Computed values

## Au₄Cr (I4/m)
GGA-PBE results
density of states within about 0.2 eV of the Fermi energy: 0.495 states/eV per atom
spin polarisation near the Fermi level: 28.08 %
largest single-site spin moment (m_max): 3.562 Bohr magnetons
experiment: ordered moment 3.2 μB (Au4X structure, for Cr, literature magnetic measurement)

## CoAg (P63/mmc)
GGA-PBEsol results
total magnetic moment per atom: 0.87 μ_B/atom

## HfVS4, sheet, -1.6% uniaxial strain in its plane, at right angles to a shortest lattice vector
LDA results
electron work function: 5.91 eV

## Ag₂Mg (Fd-3m)
r²SCAN results
remark: doubtful: it includes the strain energy of another functional's geometry
E_form: -0.05 eV per atom